Computed values

PET-OMat-S (machine-learned potential) predicts that the Ni-In-Bi compound Ni$_{3}$In$_{2}$Bi$_{2}$ (C2/m) has a ΔH$_{f}$ of -0.05 eV/atom.
rev-vdW-DF2 predicts that W2Mo2SeSTe6 (Cm, #8) has a ΔH$_{f}$ of -0.28 eV/atom.
Experiment gives AlN (P63mc) a formation enthalpy of -1.65 eV/atom (298 K, Kubaschewski thermochemical tables). PBE+D3 gives wurtzite aluminium nitride (remark: doubtful: it includes the strain energy of another functional's geometry) a ΔH$_{f}$ of -1.61 eV/atom.
DFT-PBE predicts that Hg$_{3}$S$_{2}$Te (P3m1) has a ΔH$_{f}$ of -0.12 eV/atom.